{"formula": "Ac2GeBr", "sg": "R-3m", "xc": "r2SCAN+rVV10", "cell volume per atom [A^3/atom]": 33.9}
{"formula": "NaBH3", "sg": "C2/m", "xc": "PBEsol", "cell volume per atom [A^3/atom]": 9.5}
{"formula": "zuktamrurite (FeP2)", "xc": "r2SCAN", "cell volume per atom [A^3/atom]": 12.6}
{"formula": "TbZrSb", "sg": "I4/mmm, No. 139", "xc": "r2SCAN", "cell volume per atom [A^3/atom]": 25.4}
{"formula": "HgZnI4", "sg": "C2/c, No. 15", "xc": "vdW-DF-cx", "cell volume per atom [A^3/atom]": 37.9}
{"formula": "Sc2MoC2N", "sg": "P6_3/mmc, No. 194", "xc": "r2SCAN", "cell volume per atom [A^3/atom]": 11.2}
{"formula": "NaCrSnS4", "sg": "Pm, No. 6", "xc": "r2SCAN", "cell volume per atom [A^3/atom]": 22.1}
{"formula": "NbSeBr3", "sg": "P63/m", "experiment": "NbSeBr3 (P2/c): volume = 28.31 Å³/atom (293 K, diffraction)", "xc": "r2SCAN+D4", "cell volume per atom [A^3/atom]": 37.5}
{"formula": "Sr2FeSi2O7", "sg": "P-421m", "xc": "r2SCAN", "cell volume per atom [A^3/atom]": 14.1}
{"formula": "NiCr2Se2S2", "sg": "C2/m, No. 12", "xc": "r2SCAN", "cell volume per atom [A^3/atom]": 18.3}
{"formula": "ZrCuGeP", "sg": "P4/nmm, No. 129", "xc": "r2SCAN", "cell volume per atom [A^3/atom]": 15.7}
{"formula": "ZnWN2", "sg": "P-6m2, No. 187", "xc": "B3LYP", "cell volume per atom [A^3/atom]": 11.8}